Relaxed structures from a DFT study of Sr on Si's site in ZrSiO4 (I41/amd)

They can include metastable forms and reference structures, such as a clean host or a free molecule. Learned potentials proposed many of the starting structures, and made any amorphous part.

A periodic cell (O64Si15SrZr16), relaxed in DD-RSH-CAM with forces of up to 0.16 eV/Å left:
96
Lattice="6.6226 -6.6226 5.988 6.6226 6.6226 5.988 -6.6226 -6.6226 5.988" pbc="T T T"
O -1.22 -1.62 2.693
O 1.209 -1.604 2.681
Si 0 -1.645 3.742
Zr 3.237 1.624 3.85
O 3.345 -2.874 4.196
O 3.363 -0.472 4.195
O 0.01 -2.878 4.808
O 0.008 -0.511 4.878
Zr 0.007 -4.961 5.288
Si 3.365 -1.669 5.267
O -4.517 -5.049 5.624
O 4.546 -4.988 5.642
O -2.104 -4.974 5.703
O 2.125 -4.971 5.699
O 4.577 1.647 5.721
O 2.151 1.647 5.822
O 2.156 -1.688 6.338
O 4.581 -1.607 6.344
Si -3.345 -5.002 6.749
Zr 0.012 -1.697 6.692
Zr 6.621 5.08 6.716
Si 3.356 -4.998 6.753
Zr 6.638 -1.271 6.843
Si 3.384 1.65 6.819
O 6.616 -6.188 6.853
O 0.008 -3.802 7.149
O 0.016 -6.214 7.165
O 6.623 0.624 7.228
O 6.626 2.988 7.207
O -3.324 -6.2 7.824
O 3.329 -6.208 7.814
O -3.474 -3.762 7.784
O 3.481 -3.772 7.804
O 3.414 0.427 7.879
O 3.384 2.861 7.891
Sr 6.594 -4.24 8.051
Zr -3.347 -8.266 8.247
Si 0.007 -5.007 8.243
Zr 3.296 -1.681 8.245
Zr 3.334 -8.272 8.261
Si 6.624 1.842 8.307
O -1.225 -8.23 8.623
O -1.208 -1.773 8.597
O 1.224 -1.78 8.596
O 1.206 -8.3 8.68
O 5.456 -1.715 8.651
O 7.797 -1.723 8.651
O -1.2 -4.993 9.311
O 1.211 -4.991 9.313
O 5.423 1.719 9.371
O 7.827 1.716 9.369
O 5.306 -5.066 9.614
O 7.938 -5.05 9.602
Si 0.008 -1.811 9.637
Si -0.034 -8.226 9.677
Zr 3.384 -5.003 9.844
Si 6.627 -1.645 9.783
Zr 3.328 1.649 9.771
Zr 9.923 1.652 9.762
O 3.248 -9.503 10.217
O 3.279 -7.099 10.173
O 3.302 -2.873 10.159
O 9.945 -2.869 10.159
O 3.33 -0.475 10.152
O 9.916 -0.468 10.171
O -0.356 -9.65 10.524
O 0.017 -0.585 10.643
O 0.024 -7.133 10.846
O 0.002 -2.933 10.774
O 6.622 -2.865 10.812
O 6.629 -0.429 10.809
Zr -0.007 -11.879 11.037
Zr 6.628 -5.044 11.221
Zr 0.003 -4.895 11.193
Si 3.312 -1.673 11.238
Si 9.93 -1.675 11.247
Si 3.284 -8.278 11.266
O 2.053 -4.975 11.708
O 0.153 -9.808 11.827
O 4.477 -5.001 11.815
O 4.505 -8.306 12.322
O 2.101 -1.664 12.302
O 4.524 -1.679 12.304
O 8.72 -1.688 12.322
O 11.145 -1.668 12.305
O 2.096 -8.159 12.363
Zr 6.619 -1.692 12.728
Si 3.243 -4.978 12.808
O 6.654 -6.249 13.13
O 6.604 -3.774 13.162
O 3.201 -6.191 13.879
O 3.248 -3.759 13.869
Zr 3.343 -8.296 14.236
Si 6.618 -5.026 14.165
O 5.386 -5.133 15.209
O 7.835 -5.032 15.239

A periodic cell (O64Si15SrZr16, charge -2), relaxed in DD-RSH-CAM with forces of up to 0.13 eV/Å left:
96
Lattice="6.6226 -6.6226 5.988 6.6226 6.6226 5.988 -6.6226 -6.6226 5.988" pbc="T T T"
O -1.196 -1.613 2.656
O 1.236 -1.608 2.717
Si -0.006 -1.655 3.742
O 1.476 1.157 3.883
Zr 3.358 1.589 3.964
O 3.455 -0.514 4.145
O 3.323 -2.904 4.196
O -0.008 -2.907 4.782
O -0.126 -0.547 4.913
Zr 0 -4.975 5.235
Si 3.298 -1.675 5.236
O 4.425 -5.094 5.556
O -2.113 -4.952 5.683
O 2.067 -4.981 5.69
O -4.541 -4.904 5.699
O 4.591 1.635 5.746
O 2.175 1.803 5.923
O 2.067 -1.649 6.273
O 4.458 -1.521 6.328
Zr 6.559 -1.623 6.517
O 6.13 -3.502 6.605
Si 3.319 -4.978 6.729
Zr -0.019 -1.694 6.724
Zr 6.625 5.127 6.68
Si -3.317 -4.992 6.756
O 6.618 -6.198 6.878
Si 3.418 1.692 6.869
O -0.011 -6.172 7.125
O -0.012 -3.775 7.138
O 6.637 0.46 7.161
O 6.641 2.885 7.177
O -3.319 -6.228 7.774
O 3.365 -6.168 7.815
O 3.364 -3.737 7.755
O -3.447 -3.808 7.862
O 3.371 0.462 7.906
O 3.47 2.9 7.923
Zr -3.312 -8.276 8.226
Zr 3.354 -8.241 8.231
Si 0.023 -4.978 8.232
Sr 7.217 -4.417 8.216
Zr 3.319 -1.662 8.232
Si 6.619 1.671 8.228
O 1.25 -8.134 8.544
O -1.189 -8.221 8.554
O 7.786 -1.812 8.597
O -1.23 -1.731 8.618
O 1.206 -1.716 8.604
O 5.366 -1.659 8.688
O -1.187 -4.964 9.301
O 1.238 -4.955 9.283
O 5.425 1.635 9.335
O 7.823 1.641 9.322
Si 0.038 -8.182 9.595
O 5.41 -4.964 9.574
Si -0.005 -1.701 9.672
Si 6.603 -1.673 9.704
Zr 9.902 1.631 9.733
Zr 3.489 -4.968 9.775
Zr 3.305 1.669 9.774
O 3.296 -2.861 10.139
O 9.879 -0.493 10.112
O 3.307 -9.476 10.163
O 3.323 -7.073 10.17
O 9.944 -2.888 10.158
O 3.276 -0.438 10.186
O 0.133 -9.427 10.541
O -0.011 -7.009 10.718
O -0.016 -0.458 10.655
O 0.006 -2.871 10.779
O 6.688 -2.889 10.77
O 6.65 -0.464 10.775
Zr -0.091 -11.569 11.167
Si 3.298 -8.281 11.233
Zr 0.067 -4.913 11.224
Si 3.304 -1.669 11.224
Si 9.935 -1.674 11.215
Zr 6.652 -5.058 11.28
O 2.105 -4.965 11.668
O 4.518 -4.994 11.788
O 2.083 -8.275 12.289
O 4.479 -8.335 12.335
O 2.111 -1.682 12.308
O 4.534 -1.69 12.261
O 8.742 -1.665 12.289
O 11.144 -1.653 12.276
Zr 6.641 -1.668 12.675
Si 3.276 -4.978 12.773
O 6.636 -6.202 13.182
O 6.625 -3.742 13.164
O 3.241 -6.202 13.829
O 3.263 -3.767 13.841
Zr 3.294 -8.302 14.217
Si 6.636 -4.961 14.218
O 5.393 -4.968 15.252
O 7.854 -4.967 15.274

A periodic cell (O64Si15SrZr16, charge -1, net moment 1 μB), relaxed in DD-RSH-CAM with forces of up to 0.23 eV/Å left:
96
Lattice="6.6226 -6.6226 5.988 6.6226 6.6226 5.988 -6.6226 -6.6226 5.988" pbc="T T T"
O -1.208 -1.626 2.653
O 1.224 -1.541 2.701
Si -0.014 -1.632 3.735
Zr 3.595 1.626 3.733
O 3.45 -0.465 4.122
O 3.303 -2.866 4.162
O 1.636 1.433 4.203
O 0.001 -2.881 4.774
O -0.082 -0.492 4.885
Zr 0.015 -4.972 5.208
Si 3.312 -1.641 5.214
O 4.447 -5.032 5.575
O -2.085 -4.971 5.667
O 2.089 -4.974 5.675
O -4.53 -4.93 5.689
O 4.486 1.636 5.661
O 1.942 1.832 6.1
O 2.089 -1.613 6.263
O 4.488 -1.58 6.301
Zr 6.58 -1.677 6.569
Zr 6.609 5.071 6.643
Si -3.294 -4.977 6.712
Si 3.33 -4.974 6.732
O 6.32 -3.573 6.726
Zr -0.005 -1.679 6.703
O 6.572 -6.265 6.838
Si 3.36 1.677 6.826
O 0.053 -6.169 7.104
O 0.052 -3.768 7.109
O 6.616 0.454 7.153
O 6.617 2.867 7.159
O -3.352 -6.162 7.814
O 3.37 -6.177 7.801
O -3.377 -3.799 7.833
O 3.371 -3.745 7.771
O 3.37 0.451 7.862
O 3.443 2.879 7.887
Zr -3.317 -8.292 8.223
Zr 3.344 -8.253 8.222
Si 0.146 -4.97 8.185
Zr 3.328 -1.667 8.219
Si 6.603 1.66 8.223
Sr 7.288 -4.708 8.273
O -1.205 -8.172 8.563
O 1.234 -8.177 8.561
O 7.805 -1.852 8.632
O -1.227 -1.759 8.596
O 1.213 -1.723 8.583
O 5.38 -1.657 8.666
O -1.072 -4.967 9.254
O 1.317 -4.962 9.269
O 5.411 1.641 9.323
O 7.811 1.649 9.312
Si 0.017 -8.187 9.616
O 5.417 -4.975 9.606
Si 0 -1.723 9.65
Si 6.6 -1.691 9.709
Zr 3.299 1.662 9.749
Zr 3.472 -4.968 9.763
Zr 9.896 1.64 9.759
O 3.31 -2.862 10.146
O 9.992 -2.912 10.14
O 9.892 -0.502 10.119
O 3.3 -9.486 10.154
O 3.32 -7.072 10.159
O 3.277 -0.438 10.161
O 0.037 -9.43 10.583
O -0.015 -0.484 10.635
O 0.001 -7.009 10.733
O 0.006 -2.905 10.754
O 6.615 -2.875 10.819
O 6.651 -0.461 10.761
Zr -0.085 -11.586 11.18
Si 3.301 -8.282 11.222
Zr 0.087 -4.943 11.247
Si 3.302 -1.656 11.216
Si 9.934 -1.7 11.206
Zr 6.496 -4.991 11.376
O 2.071 -4.967 11.682
O 4.451 -4.98 11.793
O 2.094 -8.271 12.291
O 4.492 -8.313 12.314
O 2.108 -1.676 12.302
O 8.734 -1.695 12.277
O 11.136 -1.68 12.273
O 4.514 -1.645 12.281
Zr 6.634 -1.652 12.678
Si 3.224 -4.974 12.796
O 6.541 -6.203 13.213
O 6.498 -3.726 13.215
O 3.224 -6.197 13.843
O 3.238 -3.759 13.85
Zr 3.295 -8.283 14.211
Si 6.588 -4.962 14.249
O 5.36 -4.979 15.291
O 7.834 -4.959 15.269

A periodic cell (O64Si15SrZr16, charge +2), relaxed in DD-RSH-CAM with forces of up to 0.17 eV/Å left:
96
Lattice="6.6226 -6.6226 5.988 6.6226 6.6226 5.988 -6.6226 -6.6226 5.988" pbc="T T T"
O -1.19 -1.602 2.613
O 1.191 -1.62 2.637
Si -0.01 -1.637 3.733
O 1.438 1.258 3.714
Zr 3.412 1.517 3.929
O 3.294 -2.941 4.162
O 3.413 -0.545 4.184
O -0.008 -2.879 4.775
O -0.091 -0.492 4.863
Si 3.299 -1.741 5.244
Zr -0.002 -4.959 5.251
O 4.416 -5.173 5.497
O -2.178 -5.009 5.619
O 2.047 -5.006 5.641
O 4.625 1.618 5.727
O -4.721 -4.98 5.941
O 2.213 1.672 5.85
O 2.085 -1.682 6.311
O 4.505 -1.667 6.32
Si 3.287 -5.03 6.681
Zr -0.006 -1.665 6.725
Zr 6.534 -1.432 6.674
Si -3.302 -5.042 6.766
Si 3.443 1.644 6.839
Zr 6.621 4.803 6.754
O 5.9 -4.011 6.917
O -0.033 -3.755 7.148
O 6.645 0.499 7.118
O -0.018 -6.178 7.159
O 6.652 2.854 7.155
O 3.269 -3.791 7.732
O -3.249 -6.245 7.829
O 3.272 -6.208 7.798
O 5.701 -5.157 7.769
O -3.242 -3.801 7.823
O 3.413 0.423 7.885
O 3.454 2.859 7.889
Zr -3.289 -8.316 8.221
Zr 3.299 -8.288 8.238
Si 0.003 -4.965 8.219
Sr 7.692 -3.894 8.206
Zr 3.286 -1.695 8.24
Si 6.639 1.66 8.245
O -1.194 -8.311 8.632
O 5.416 -1.62 8.616
O 7.799 -1.559 8.613
O 1.213 -8.289 8.654
O -1.187 -1.6 8.694
O 1.214 -1.613 8.684
O 5.391 -4.796 9.062
O -1.156 -4.97 9.341
O 1.228 -4.95 9.281
O 5.441 1.64 9.312
O 7.847 1.63 9.286
Si 0.001 -8.276 9.711
Zr 3.294 -4.986 9.674
Si 6.597 -1.594 9.725
Zr 3.355 1.634 9.729
Zr 9.9 1.608 9.673
Si 0.023 -1.603 9.771
O 3.302 -2.872 10.11
O 9.89 -2.915 10.136
O 9.906 -0.504 10.101
O 3.288 -9.526 10.18
O 3.292 -7.104 10.154
O 3.274 -0.451 10.186
O 6.705 -2.905 10.663
O -0.027 -9.45 10.834
O -0.004 -7.042 10.775
O 0.022 -2.851 10.806
O 6.59 -0.441 10.831
O 0.003 -0.427 10.921
Zr -0.11 -11.548 11.024
Si 3.277 -8.312 11.241
Zr 6.806 -5.042 11.234
Zr 0.076 -4.935 11.165
Si 3.304 -1.686 11.224
Si 9.921 -1.701 11.209
O 4.58 -4.974 11.526
O 2.142 -4.972 11.615
O 2.054 -8.35 12.32
O 4.494 -8.297 12.323
O 2.093 -1.696 12.307
O 4.531 -1.71 12.276
O 8.729 -1.679 12.306
O 11.153 -1.689 12.271
Si 3.399 -4.97 12.647
Zr 6.63 -1.664 12.711
O 6.688 -6.188 13.132
O 6.683 -3.746 13.099
O 3.371 -6.185 13.735
O 3.356 -3.782 13.749
Zr 3.402 -8.236 14.221
Si 6.684 -4.951 14.158
O 5.446 -4.954 15.211
O 7.853 -4.941 15.289

A periodic cell (O64Si15SrZr16, charge -1, net moment 1 μB), relaxed in HSE06 with forces of up to 0.30 eV/Å left:
96
Lattice="6.6226 -6.6226 5.988 6.6226 6.6226 5.988 -6.6226 -6.6226 5.988" pbc="T T T"
O -1.233 -1.597 2.714
O 1.214 -1.594 2.673
Si 0.008 -1.637 3.748
Zr 3.195 1.643 3.818
O 3.349 -2.862 4.183
O 3.333 -0.446 4.198
O 0.008 -2.887 4.803
O 0.09 -0.519 4.911
Zr 0.005 -4.951 5.273
Si 3.356 -1.659 5.261
O -4.478 -5.075 5.588
O -2.077 -4.968 5.705
O 4.543 -4.966 5.656
O 2.11 -4.931 5.706
O 4.559 1.662 5.704
O 2.12 1.647 5.819
O 6.905 -3.333 6.29
O 4.581 -1.616 6.325
O 2.154 -1.712 6.353
Si -3.336 -4.983 6.741
Zr 0.022 -1.693 6.715
Zr 6.66 -1.371 6.749
Zr 6.622 5.147 6.714
Si 3.345 -4.991 6.758
Si 3.37 1.655 6.807
O 6.63 -6.148 6.899
O 0.018 -6.188 7.147
O 0.007 -3.772 7.157
O 6.624 0.586 7.21
O 6.617 2.988 7.196
O -3.337 -6.179 7.83
O 3.295 -6.218 7.801
O 3.522 -3.787 7.848
O -3.43 -3.732 7.771
O 3.41 0.419 7.86
O 3.375 2.873 7.879
Zr 3.32 -8.269 8.25
Zr -3.34 -8.245 8.245
Si -0.009 -4.988 8.246
Sr 6.308 -4.264 8.197
Zr 3.313 -1.669 8.243
Si 6.629 1.809 8.281
O 1.213 -8.233 8.613
O -1.236 -8.14 8.587
O -1.212 -1.728 8.61
O 1.238 -1.742 8.621
O 5.448 -1.711 8.631
O 7.828 -1.698 8.654
O -1.227 -4.971 9.308
O 1.207 -4.973 9.315
O 5.419 1.706 9.357
O 7.836 1.706 9.362
Si -0.025 -8.228 9.646
O 7.899 -5.01 9.59
O 5.229 -5.336 9.721
Si 0.007 -1.739 9.669
Si 6.634 -1.635 9.754
Zr 3.334 1.643 9.761
Zr 9.937 1.667 9.773
Zr 3.328 -5.019 9.885
O 9.956 -2.865 10.149
O 3.357 -0.473 10.135
O 3.26 -9.517 10.209
O 3.22 -7.105 10.158
O 3.315 -2.883 10.16
O 9.92 -0.443 10.177
O -0.215 -9.646 10.386
O 0.01 -0.503 10.674
O 0.025 -7.093 10.807
O 0 -2.898 10.785
O 6.569 -2.889 10.767
O 6.631 -0.428 10.807
Zr 0.029 -11.712 11.095
Zr -0.025 -4.884 11.212
Si 3.315 -1.669 11.232
Si 9.936 -1.667 11.239
Si 3.3 -8.28 11.253
Zr 6.619 -5.062 11.269
O 2.042 -4.968 11.716
O 4.483 -4.916 11.859
O 4.537 -8.286 12.299
O 4.526 -1.668 12.303
O 8.705 -1.7 12.291
O 11.145 -1.655 12.314
O 2.097 -1.646 12.294
O 2.125 -8.12 12.351
Zr 6.615 -1.671 12.719
Si 3.231 -4.947 12.829
O 6.636 -6.236 13.156
O 6.613 -3.744 13.174
O 3.219 -6.175 13.887
O 3.213 -3.723 13.885
Zr 3.332 -8.279 14.231
Si 6.619 -4.998 14.195
O 5.376 -5.088 15.231
O 7.867 -5.039 15.232

A periodic cell (O64Si15SrZr16, charge -1, net moment 1 μB), relaxed in DD-RSH-CAM:
96
Lattice="6.6226 -6.6226 5.988 6.6226 6.6226 5.988 -6.6226 -6.6226 5.988" pbc="T T T"
O -1.223 -1.594 2.708
O 1.211 -1.595 2.681
Si 0.006 -1.638 3.747
Zr 3.211 1.641 3.836
O 3.351 -2.856 4.191
O 3.336 -0.455 4.193
O 0.006 -2.877 4.806
O 0.061 -0.518 4.903
Zr 0.005 -4.952 5.271
Si 3.353 -1.655 5.261
O -4.477 -5.046 5.596
O 4.529 -4.977 5.647
O -2.087 -4.966 5.705
O 2.116 -4.94 5.706
O 4.561 1.663 5.713
O 2.139 1.642 5.833
O 6.825 -3.331 6.273
O 2.154 -1.697 6.346
O 4.564 -1.595 6.328
Si -3.336 -4.98 6.744
Zr 0.015 -1.692 6.71
Zr 6.651 -1.374 6.749
Zr 6.624 5.13 6.707
Si 3.347 -4.988 6.758
Si 3.379 1.655 6.817
O 6.63 -6.163 6.874
O 0.014 -6.178 7.143
O 0.007 -3.779 7.156
O 6.622 0.585 7.216
O 6.618 2.974 7.196
O -3.341 -6.177 7.823
O 3.313 -6.208 7.802
O 3.506 -3.78 7.832
O -3.429 -3.742 7.78
O 3.416 0.431 7.872
O 3.378 2.869 7.883
Zr 3.326 -8.261 8.248
Zr -3.339 -8.245 8.245
Si -0.004 -4.988 8.244
Sr 6.38 -4.295 8.197
Zr 3.313 -1.67 8.244
Si 6.626 1.804 8.282
O 1.208 -8.217 8.605
O -1.225 -8.148 8.582
O -1.207 -1.731 8.606
O 1.227 -1.744 8.612
O 5.453 -1.719 8.637
O 7.816 -1.698 8.655
O -1.21 -4.973 9.31
O 1.201 -4.974 9.314
O 5.424 1.709 9.358
O 7.825 1.71 9.363
Si -0.02 -8.231 9.64
O 7.917 -5.023 9.623
O 5.236 -5.259 9.732
Si 0.006 -1.743 9.661
Si 6.631 -1.64 9.757
Zr 3.333 1.65 9.764
Zr 9.93 1.665 9.776
Zr 3.335 -5.008 9.893
O 3.346 -0.474 10.143
O 3.268 -9.5 10.202
O 3.238 -7.101 10.167
O 3.305 -2.872 10.163
O 9.953 -2.86 10.154
O 9.922 -0.454 10.173
O -0.168 -9.655 10.357
O 0.012 -0.517 10.664
O 0.018 -7.11 10.808
O 0 -2.898 10.774
O 6.588 -2.874 10.783
O 6.626 -0.431 10.801
Zr 0.023 -11.717 11.082
Zr -0.021 -4.886 11.21
Si 3.314 -1.666 11.234
Si 9.936 -1.665 11.239
Si 3.297 -8.278 11.253
Zr 6.619 -5.05 11.271
O 2.044 -4.966 11.72
O 4.466 -4.933 11.87
O 4.521 -8.288 12.306
O 2.121 -8.144 12.344
O 4.519 -1.668 12.301
O 8.717 -1.689 12.294
O 11.14 -1.656 12.309
O 2.105 -1.647 12.297
Zr 6.617 -1.665 12.71
Si 3.222 -4.951 12.836
O 6.634 -6.228 13.147
O 6.616 -3.757 13.175
O 3.205 -6.172 13.89
O 3.214 -3.734 13.892
Zr 3.327 -8.284 14.232
Si 6.619 -5.003 14.193
O 5.383 -5.094 15.227
O 7.858 -5.053 15.23

A periodic cell (O64Si15SrZr16, charge +1, atomic moments summing to 0.9 μB), relaxed in r2SCAN with forces of up to 0.15 eV/Å left:
96
Lattice="6.6226 -6.6226 5.988 6.6226 6.6226 5.988 -6.6226 -6.6226 5.988" pbc="T T T"
O -1.231 -1.561 2.721
O 1.223 -1.607 2.678
Si 0.016 -1.625 3.754
Zr 3.205 1.641 3.797
O 3.355 -2.879 4.185
O 3.343 -0.445 4.205
O 0.006 -2.88 4.801
O 0.094 -0.489 4.898
Zr 0.003 -4.954 5.274
Si 3.373 -1.666 5.264
O -4.517 -5.052 5.624
O -2.093 -4.978 5.706
O 4.564 -4.98 5.662
O 2.104 -4.945 5.703
O 4.584 1.651 5.718
O 2.158 1.66 5.804
O 2.161 -1.714 6.347
O 4.603 -1.613 6.341
Si 3.342 -4.993 6.736
Zr 0.022 -1.696 6.701
Zr 6.627 5.113 6.733
Si -3.347 -4.994 6.75
Si 3.398 1.66 6.816
O 6.625 -6.138 6.928
Zr 6.658 -1.266 6.858
O -0.032 -3.783 7.148
O -0.018 -6.224 7.169
O 6.648 0.648 7.22
O 6.612 3.021 7.199
O -3.331 -6.197 7.831
O 3.291 -6.192 7.828
O 3.523 -3.786 7.834
O -3.444 -3.743 7.784
O 3.411 0.424 7.865
O 3.39 2.88 7.881
Sr 6.285 -4.204 8.115
Zr -3.34 -8.26 8.245
Si -0.082 -4.999 8.224
Zr 3.302 -1.651 8.247
Zr 3.328 -8.284 8.266
Si 6.638 1.869 8.305
O -1.23 -8.24 8.65
O 1.243 -1.79 8.617
O -1.212 -1.744 8.611
O 1.218 -8.299 8.692
O 5.446 -1.695 8.665
O 7.812 -1.737 8.658
O -1.268 -4.982 9.313
O 1.149 -4.975 9.284
O 7.861 1.738 9.348
O 5.424 1.718 9.362
O 7.862 -4.995 9.532
Si -0.023 -8.218 9.701
Si 0.011 -1.792 9.654
Zr 9.943 1.66 9.744
O 5.193 -5.253 9.794
Zr 3.161 -4.996 9.757
Si 6.637 -1.643 9.793
Zr 3.338 1.652 9.781
O 3.335 -0.47 10.15
O 3.261 -9.5 10.217
O 3.21 -7.067 10.174
O 3.31 -2.901 10.159
O 9.951 -2.874 10.167
O 9.909 -0.443 10.167
O -0.36 -9.65 10.566
O 0.032 -0.56 10.672
O -0.003 -2.93 10.783
O 6.586 -2.898 10.796
O 6.656 -0.417 10.812
O 0.035 -7.094 10.851
Zr 0.022 -11.85 11.078
Zr -0.039 -4.887 11.22
Si 3.317 -1.68 11.237
Si 9.931 -1.662 11.247
Si 3.284 -8.259 11.262
Zr 6.748 -5.033 11.287
O 2.082 -4.962 11.667
O 4.595 -4.939 11.791
O 0.187 -9.824 11.919
O 4.53 -8.269 12.3
O 2.093 -1.664 12.296
O 4.538 -1.671 12.304
O 8.708 -1.686 12.32
O 11.153 -1.634 12.313
O 2.096 -8.147 12.366
Zr 6.617 -1.687 12.735
Si 3.287 -4.969 12.762
O 6.706 -6.252 13.166
O 6.646 -3.759 13.186
O 3.251 -6.19 13.829
O 3.296 -3.744 13.822
Zr 3.347 -8.291 14.235
Si 6.644 -5.017 14.198
O 5.39 -5.118 15.22
O 7.873 -5.011 15.259
